crystal; symmetry; system; functional; remark; calculated band gap [eV]; measured
CaCdSi2O6; C2/c, #15; -; PBEsol+D3(BJ); -; 3.55; -
copper(I) vanadate (Cu3VO4); I-42m, #121; +1% uniaxial strain along [100]; DFT (PBE); doubtful: the gap is so narrow that the bands may be crossed or inverted; 0.12; Cu3VO4 (I-42m): optical gap = 1.17 eV (roughly, at an unstated temperature, by diffuse reflectance, on a powder)
Ge3Si3N8; P-6; +0.8% biaxial strain in the (0001) plane; HSE06@PBE; -; 4.58; -
CdZnSSe; P3m1; -1% biaxial strain in the (0001) plane; DFT (PBE); -; 1.08; Cd0.5Zn0.5S0.5Se0.5 (wurtzite, P63mc): band gap = 2.45 eV (film, 300 K, optical transmission)